Simulation summary

rutile HfO2
functional: LDA
E_f: -4.1 eV atom⁻¹
experimental value: HfO2 (monoclinic, P21/c): formation enthalpy = -1144.7 kJ/mol (298 K)

hexagonal Li3P (P63/mmc), +3% biaxial strain in the (0001) plane
functional: r²SCAN
minimum optical phonon frequency ω_min at the Γ point (imaginary modes negative): 123.5 cm-1

rhombohedral Cd2I3Cl (R-3m)
functional: PBE+D3(BJ)
minimum optical phonon frequency ω_min at the Γ point (imaginary modes negative): 37.28 cm-1
average ε_∞: 4.762
long-wavelength index of refraction (isotropic average): 2.182

ZnO (F-43m)
functional: vdW-DF-C09
theoretical E_g: 0.8 eV
experimental value: band gap = 3.27 eV (zinc blende)

orthorhombic CrFePtNi (Pmm2), +1.5% biaxial strain in the (100) plane, other dimensions held
functional: PBEsol
electronic density of states near the Fermi level (within about 0.4 eV): 0.979 states/eV per atom
maximum local spin moment: 2.555 Bohr magnetons
energy difference ΔE with respect to the unstrained lattice: 8.657 meV per atom
average in-plane normal stress (+ tensile, − compressive): 7.385 GPa

ScInS2Se (P2/m), on the lattice of ScGaS2Se
functional: PBEsol
⟨d_NN⟩: 2.526 angstrom
⟨d_NN⟩ (In site, 4-fold coordination): 2.490 angstrom

cubic GeSiO4 (F-43m), on the lattice of SnSiO4
functional: LDA
theoretical min. direct gap: 1.798 eV

monoclinic Ge4SSe3 (Pm), +1.2% biaxial strain in the (001) plane
functional: rev-vdW-DF2
volume per atom: 23 Å³ per atom

cubic Na6NI3 (Fm-3m)
functional: PBEsol
density: 2.954 g/cm³
⟨d_NN⟩: 2.653 angstrom
a: 10.62 angstrom
avg. 1NN shell distance (Na site): 2.279 angstrom

YAlGa2N4 (I-4), +0.8% uniaxial strain along [001]
functional: r²SCAN
theoretical min. direct gap: 2.950 eV

monoclinic LaLuO3 (P21/m)
functional: PBE
theoretical E_g: 4.0 eV
experimental value: LaLuO3 (Pnma): optical gap = 5.6 eV (at an unstated temperature, on a single crystal)

rhombohedral CdZn4SSe4 (R3m)
functional: PBE
θ_D from the mean sound velocity: 234.1 K